DFT results

formula; symmetry; case; functional; remark; result; experiment
Ni2TiO4; Fd-3m; (100) surface; r2SCAN+U; -; ionization potential (IP) 6.88 eV; -
mercury chromium sulfide (311) surface; Fd3̄m, cubic; -; r2SCAN; may be polar; specific surface energy 0.78 J/m^2; -
LiSiB; F4̄3m, cubic; -; r2SCAN; -; calculated minimum vertical gap between the valence and conduction bands 2.33 eV; -
ZrMn6Ga2Sn4; P6/mmm; -; r2SCAN; -; "highest magnetic moment on any atom 3.63 μ_B; volume magnetization μ0M 1.02 T; absolute value of the spin polarization at EF 35 %; energy gain of the FM state over the most stable alternative spin configuration 14 meV per magnetic atom"; -
NbBO4; I41/amd; -; G0W0 with the Bethe-Salpeter equation (from r2SCAN); -; "calculated optical band gap (G0W0-BSE) 3.85 eV; lowest direct excitonic transition energy from G₀W₀ and the Bethe–Salpeter equation 3.85 eV; calculated Eb of the optical-gap exciton 0.50 eV"; -
zinc tantalum oxide Zn₃Ta₂O₈; C2/c, monoclinic; -; r2SCAN; -; cell volume per atom 12.2 A^3/atom; volume = 12.26 Å³/atom (diffraction)
TiSnO4; Cmmm; -; the RPA on formation and cohesion (on r2SCAN's orbitals); -; RPA atomization energy per atom 5.50 eV atom⁻¹; -
CaHgSn; P63mc; -; r2SCAN+rVV10; -; enthalpy of formation -0.63 eV atom⁻¹; -
zinc-blende indium phosphide; -; -; DD-RSH-CAM with spin-orbit coupling; -; calculated DD-RSH-CAM direct–fundamental gap difference Eg,dir − Eg 0.00 eV; -
barium manganese fluoride BaMnF₆; R3̄m, rhombohedral; (112̄0) face; r2SCAN+U; -; ionization potential (IP) 9.11 eV; -
BaSi4O9; P-6c2; -; r2SCAN; -; "calculated density 3.80 g/cm³; ΔE vs. competing phases 9 meV atom⁻¹; E_coh 6.41 eV atom⁻¹"; -
zirconium gallium carbide Zr₅Ga₂C₃; R3̄m, rhombohedral; -; r2SCAN; -; cell volume per atom 16.2 A^3/atom; -
Mn₃Cu intermetallic; Cmcm, orthorhombic; -; r2SCAN; -; "calculated density 6.86 g/cm³; ΔE vs. competing phases 90 meV atom⁻¹; E_coh 3.39 eV atom⁻¹; Fermi-level density of states 0.52 per eV per atom"; -
Mn₃CuAl₄ intermetallic; Pmmm, orthorhombic; (111) face; r2SCAN; -; specific surface energy 1.67 J/m^2; -
Pb4Ti2Sb2O13; P1; -; r2SCAN+rVV10; -; cell volume per atom 13.4 A^3/atom; -
Zn₅SeS₄; I4̄m2, tetragonal; -; G₀W₀@r2SCAN; -; calculated minimum direct gap minus fundamental gap from G0W0, excluding exciton binding 0.00 eV; -
thallium cobalt fluoride Tl₂CoF₄; I4/mmm, tetragonal; -; r2SCAN; -; "calculated density 7.69 g/cm³; ΔE vs. competing phases -4 meV atom⁻¹; E_coh 3.84 eV atom⁻¹"; -
Fe₅SiB₂; I4/mcm, tetragonal; u: 7.6, double counting: fixed, bands: r2scan, kelvin: 600; r2SCAN+DMFT at 600 K with U = 7.6 eV and a fixed double counting; -; magnetic-ion share of the DMFT DOS at the gap edge where that share is smaller (0 if gapless or if a wide band sets the gap) 0.00 %; -
zinc beryllium telluride ZnBeTe₂; I4̄2d, tetragonal; (110) face; r2SCAN+rVV10; -; specific surface energy 0.50 J/m^2; -
Li4P2O8·4H2O; P21/c; -; r2SCAN+rVV10; -; "elastic shear modulus 21 GPa; Young's modulus 55 GPa"; -
iridium germanide IrGe; Pnma, orthorhombic; -; the RPA on formation and cohesion (on r2SCAN's orbitals); -; "RPA atomization energy per atom 5.87 eV atom⁻¹; compound formation energy from RPA total energies -0.32 eV atom⁻¹"; formation enthalpy = -66.21 kJ/mol (direct synthesis calorimetry)
Ba₃SrN₂F₂; Cm, monoclinic; -; r2SCAN; -; "calculated density 5.37 g/cm³; ΔE vs. competing phases 3 meV atom⁻¹; E_coh 4.39 eV atom⁻¹"; -
iron gallium silicide Fe₅Ga₂Si; Pmmn, orthorhombic; -; r2SCAN; -; enthalpy of formation -0.06 eV atom⁻¹; -
orthorhombic silicon disulfide (100) surface; -; -; r2SCAN+rVV10; -; specific surface energy 0.13 J/m^2; -
sodium calcium aluminum arsenide Na₃Ca₃AlAs₄; P6₃mc, hexagonal; -; diffusion Monte Carlo on cohesion (with LDA's fixed nodes, against r2SCAN); -; cohesive energy correction ΔE_coh from diffusion quantum Monte Carlo -0.07 eV atom⁻¹; -
HfZn3Ga3; R-3m; -; r2SCAN; -; K0 88 GPa; -
barium iron oxide Ba₂FeO₄; P2₁/c, monoclinic; -; r2SCAN; -; net magnetization 0.00 Bohr magnetons per atom; -
cesium hexachloroplumbate(IV); Fm3̄m, cubic; -; r2SCAN+rVV10; -; "elastic shear modulus 8 GPa; Young's modulus 21 GPa"; -
LiPH₂Se₂; C2/m, monoclinic; -; r2SCAN; -; "calculated density 2.84 g/cm³; ΔE vs. competing phases 1 meV atom⁻¹; E_coh 2.89 eV atom⁻¹"; -
manganese cobalt germanide Mn₆Co₅Ge; Pmmm, orthorhombic; -; r2SCAN; -; net magnetization 1.58 Bohr magnetons per atom; -
Ba₂Sr(CO₃)₃ (101̄3) surface; P6₃mc, hexagonal; -; r2SCAN; perhaps lowered by a distortion; specific surface energy 0.57 J/m^2; -
Sr3B2S6; C2/c; -; HSE06; -; calculated minimum vertical gap between the valence and conduction bands 3.28 eV; -